First-principles data

compound & symmetry & case & experimental value & method & volume per atom [Å³/atom] \\
\hline
CK4PbTe & R3m & - & - & PET-OMat-S+D3(BJ) (machine-learned potential) & 40.1 \\
cadmium tin nitride (CdSnN$_2$) & R3m, No. 160 & under 3 GPa & - & PBE & 16.0 \\
Ta$_6$CP$_5$ & P2/m, No. 10 & - & - & PBEsol & 15.1 \\
Sr$_3$HfTiO$_7$ & I4mm, No. 107 & -1.2% (001) biaxial strain & - & SevenNet-l3i5+D3(BJ) (machine-learned potential) & 13.7 \\
ScInGa$_2$Al$_2$N$_6$ & Cm, No. 8 & - & - & PBEsol & 12.2 \\
ordered Sc$_{0.8}$Al$_{0.2}$N & I4/mmm, No. 139 & - & - & SevenNet-l3i5 (machine-learned potential) & 11.0 \\
BeGa & P$\bar{6}$m2, No. 187 & under 8 GPa & - & LDA & 11.6 \\
W & Im-3m & - & volume = 15.85 Å³/atom (diffraction) & LDA & 15.5 \\
Y$_2$SSe$_2$ & P$\bar{6}$m2, No. 187 & +2% (0001) biaxial strain & - & PBEsol & 30.0 \\
Cr$_3$Ge & Pm$\bar{3}$m, No. 221 & - & - & MACE-MPA-0 (machine-learned potential) & 12.3 \\
Fe3CoNi2 & C2/m & - & - & PBE & 11.3 \\
TaMo & Cmmm, No. 65 & - & - & r2SCAN & 16.7 \\
B$_2$NSb & P$\bar{6}$m2, No. 187 & - & - & rev-vdW-DF2 & 15.4 \\
In$_3$AlP$_2$As$_2$ & R3m, No. 160 & -0.75% [1$\bar{1}$00] uniaxial strain & - & PBE & 26.3 \\
W$_2$Mo$_2$S$_7$Se & P3m1, No. 156 & under 1.5 GPa & - & r²SCAN+D3(BJ) & 17.7 \\
Al4PAs2Sb & Pmm2 & +2.4% uniaxial strain along [100] & - & PBE+D4 & 23.8 \\
Sc3AlGaN5 & Imm2 & +1.5% biaxial strain in the (010) plane & - & PBE & 10.8 \\
Sr$_2$BiTaO$_6$ & Pmm2, No. 25 & under 2 GPa & - & PET-OMAD-S+D3(BJ) (machine-learned potential) & 15.6 \\
orthorhombic tridymite (silicon(IV) oxide) & C222$_1$, No. 20 & -1% (001) biaxial strain & unstrained SiO2 (C2221): volume = 15.08 Å³/atom (diffraction) & PBE+D3(BJ) & 13.2 \\
zinc blende ZnS & F$\bar{4}$3m, No. 216 & - & volume = 19.78 Å³/atom (diffraction) & PBE & 20.3 \\
ordered Cd$_{0.5}$Zn$_{0.5}$O & P3m1, No. 156 & - & - & PET-OMat-S+D3(BJ) (machine-learned potential) & 14.3 \\
A-type yttrium sesquioxide & P$\bar{3}$m1, No. 164 & - & Y2O3 (Ia-3): volume = 14.81 Å³/atom (diffraction) & PBEsol & 13.2 \\
RbCuAlN$_2$ & P$\bar{4}$m2, No. 115 & -0.5% (001) biaxial strain & - & PBE & 17.1 \\
ilmenite-type sodium metaniobate & R$\bar{3}$, No. 148 & - & volume = 12.83 Å³/atom (diffraction) & PET-OMat-S (machine-learned potential) & 13.5 \\